First-principles data

| crystal | symmetry | system | theory | remark | result | expt. |
|---|---|---|---|---|---|---|
| Pb2HfTiO6 | Pmm2, no. 25 | - | DFT-PBE | doubtful | mean distance d_avg of the 5 nearest atoms from the Hf site 2.058 Å | - |
| corundum-type Ti2O3 | R-3c | +0.5% biaxial strain in the (10-10) plane | DFT-PBEsol | doubtful | average DOS within approximately ±0.2 eV of the Fermi level 0.417 states/eV per atom | - |
| NbH | I4/mmm, no. 139 | +0.75% (001) biaxial strain | DFT (r2SCAN) | - | average DOS within approximately ±0.2 eV of the Fermi level 0.377 states/eV per atom; Fermi velocity averaged over the Fermi surface 6.012 10⁵ m/s; energy relative to the unstrained structure 0.711 meV per atom; mean in-plane stress (negative in compression) 2.190 GPa | - |
| Ba2HfZrO6 | Fm-3m, no. 225 | at 3 gigapascals | LAK | - | effective mass of electrons 0.53 m_e | - |
| Mg3MnTe4 | P-4m2, no. 115 | +1.5% (001) biaxial strain | DFT-PBE | - | a-axis length 4.630 Å; c lattice constant 12.64 Å; density 3.912 g/cm^3; mean nearest-neighbour (NN) spacing 2.792 Å; shortest Mg–neighbor distance in the first coordination shell 2.821 Å; maximum first-shell bond length around magnesium 2.827 Å | - |
| zinc-blende BP | F-43m | -3% uniaxial strain along [111] | PET-OMat-S (machine-learned potential) | - | volume per atom 11.5 Å3/atom | unstrained BP (F-43m): volume = 11.77 Å³/atom (diffraction) |
| Zn2SeTe | R3m, no. 160 | - | DFT-PBEsol | - | Hill-averaged shear modulus G_H 25.73 GPa; modulus of elasticity (Hill average) 67.02 GPa; elastic stiffness constant C11 96.34 GPa; elastic stiffness constant C12 38.59 GPa; elastic stiffness constant C13 33.63 GPa | - |
| CuZr2 | C2/m, no. 12 | -3.6% (010) biaxial strain | DFT-PBEsol | - | a-axis length 10.09 Å; b-axis lattice constant 3.359 Å; c lattice constant 7.800 Å; density 7.437 g/cm^3; mean nearest-neighbour (NN) spacing 2.598 Å; shortest Cu–neighbor distance in the first coordination shell 2.436 Å | - |
| CdHgSSe | Pmm2, no. 25 | - | MACE-MPA-0 (machine-learned potential) | - | bulk modulus B 43 GPa | - |
| FeSi | F-43m, no. 216 | - | DFT (LDA) | - | net magnetization 0.00 μB/atom | FeSi (phase not stated): saturation moment per atom = 0.1 μB (5 K, disordered alloy, per Fe atom, magnetisation measurements) |
| AlB2-type MoB2 | - | -3% (0001) biaxial strain | DFT-PBEsol | without LO-TO splitting | highest phonon wavenumber at q = 0 (without LO–TO splitting) 974 1/cm | - |
| VMn2Si | Fm-3m, no. 225 | - | MACE-MPA-0 (machine-learned potential) | - | volume per atom 11.5 Å3/atom | - |